At the DFT (PBE) level, the (110) face of F2 La1 N2 Ta1 [Cmc21] (film 7.5 angstroms in thickness) shows a CBM depth below vacuum of 2.20 eV.

At the DFT (PBEsol) level, the (010) face of Cs1 Rb1 [P21/m] (film 21.0 angstroms in thickness) shows a calculated bandgap energy of 0.00 eV.

Experimentally, MgAl2O4 (Fd-3m) has a formation enthalpy of -3.404 eV/atom (spinel, 298.15 K, activity-corrected Al-Mg melt equilibrium). According to revPBE+D3, magnesium aluminate spinel [Fd-3m] (remark: doubtful: it includes the strain energy of another functional's geometry) has a heat of formation of -3.02 eV atom⁻¹.

Experiment gives bulk YNbO4 (C2/c) a band gap of 4.1 eV (powder, absorption edge and luminescence excitation). According to BLYP, the (001) surface of YNbO4 [P2/c] (10.5 Å film) has a calculated bandgap energy of 3.50 eV.

According to PBE+D3, Se substituting for Cl in CaFCl [Pmmn] (under +1.2% of biaxial strain in the (100) plane, 25% Se) has a total spin moment ms of the cell of 1 μ_B and a largest on-site spin moment of 0.707 μ_B.

According to r2SCAN meta-GGA, Bi1 Na1 O2 [I41/amd] has a heat of formation of -1.45 eV atom⁻¹.

According to r2SCAN+rVV10, Sn at the Mg position in Ga1 La1 Mg1 [P31m] (substitution level 1/9) (remark: doubtful: it includes the strain energy of another functional's geometry) has a substitutional energy of -0.30 eV.

At the DFT (PBE) level, the (11-20) face of In1 Se2 Ta1 [P-6m2] (film 8.5 angstroms in thickness) shows a density of states within about 0.2 eV of the Fermi energy of 0.533 states/eV per atom.